Computed values

1. HfWO5 (Pm): HSE06@PBE calculated band gap 2.3 eV
2. AgTe2Se (100) surface (No. 139), 11.7 Å film: GGA-PBE calculated band gap 0.0 eV
3. CdZn2SeTe2 (No. 156): PBE+D3 calculated band gap 0.3 eV
4. LiNbO3, (10-11) thin film, about 9 Å thick, with S for the outermost O: optB88-vdW calculated band gap 2.4 eV
5. cubic SrF2 (111) surface (No. 225), 10.1 Å film: HSE06@PBE calculated band gap 8.3 eV
6. SiGe (No. 4): HSE calculated band gap 0.9 eV; vs experiment: Si0.5Ge0.5 (alloy, amorphous): optical gap = 1.45 eV (film, hydrogenated a-Si,Ge:H, about 50 at.% Ge, glow discharge, Tauc plot)
7. SrZrAl2Ge2 (No. 44): GGA-PBE calculated band gap 0.0 eV
8. Ba2Sr2Mg2P3Cl3 (No. 8): PW91 (remark: doubtful: the gap is so narrow that the bands may be crossed or inverted) calculated band gap 0.1 eV
9. Ti2SiGe3 (C2), (100) surface, 8.7 Å film: GGA-PBEsol calculated band gap 0.0 eV
10. GaAl2SbAs2 (100) surface (No. 119), 6.3 Å film: RPBE (remark: doubtful: the gap is so narrow that the bands may be crossed or inverted) calculated band gap 0.1 eV
11. InAlAsSb (11-20) surface (No. 160), 8.6 Å film: GGA-PBEsol calculated band gap 0.9 eV
12. Cd2PI (P3m1), (11-20) surface, 10.9 Å film: GGA-PBEsol calculated band gap 1.0 eV
13. NiAgIn4 (No. 97): GGA-PBE calculated band gap 0.0 eV
14. Sc2Ni2Sn (P4/mbm), (100) surface, 3.5 Å film: r²SCAN calculated band gap 0.0 eV
15. In2Al2S5O (C2), (100) surface, 13.6 Å film: r²SCAN calculated band gap 1.4 eV
16. monoclinic ZrO2 (001) surface, 5.2 Å film: HSE06@PBE calculated band gap 5.9 eV; vs experiment: bulk ZrO2 (P21/c): band gap = 5.5 eV
17. Ga4PAs3 (No. 8): HSE06@PBE calculated band gap 1.2 eV; vs experiment: Ga4PAs3 (alloy, F-43m): band gap = 1.72 eV (film, photoluminescence)
18. 4H-SiC (10-10) surface (No. 186), 8.0 Å film, hydrogen-capped: PBE0@PBE calculated band gap 4.4 eV; vs experiment: bulk SiC (4H, P63mc): band gap = 3.26 eV (300 K)
19. MnPtSb (110) surface (No. 216), 4.4 Å film: BLYP calculated band gap 0.0 eV
20. Ga2Al4SbPAs4 (No. 21): HSE06@PBE calculated band gap 1.6 eV
21. TaNbN2 (No. 150): GGA-PBEsol calculated band gap 0.0 eV
22. Cd2PCl, (11-20) thin film, about 9 Å thick (on the ordered crystal's own axes), with Bi for the outermost P: GGA-PBE calculated band gap 0.7 eV
23. Co2GaAs (No. 4): GGA-PBE calculated band gap 0.0 eV
24. ThCl4 (110) surface (No. 141), 9.0 Å film: HSEsol (remark: doubtful: the k-points may have missed a band edge, or a crossing of bands) calculated band gap 5.3 eV
25. HfGeSi4N8 (No. 6): HSE06@PBE calculated band gap 4.2 eV
26. SiO2, (0001) thin film, about 7 Å thick: GGA-PBEsol calculated band gap 3.6 eV
27. ReWS2Se2 (No. 6): rev-vdW-DF2 calculated band gap 0.0 eV
28. BeNi, (110) thin film, about 11 Å thick, with Ti for the outermost Be: PBE+SOC calculated band gap 0.0 eV
29. O1-NiO2 (P-3m1), sheet, 2 layers: HSEsol calculated band gap 2.5 eV
30. anatase-type SnO2: HSE calculated band gap 2.9 eV; vs experiment: SnO2 (P42/mnm): band gap = 3.7 eV (n-type)
31. Ge3Si (10-10) surface (No. 186), 3.5 Å film, hydrogen-capped: HSE06@PBE calculated band gap 2.4 eV
32. YBiO2Cl2, sheet: GGA-PBE calculated band gap 3.8 eV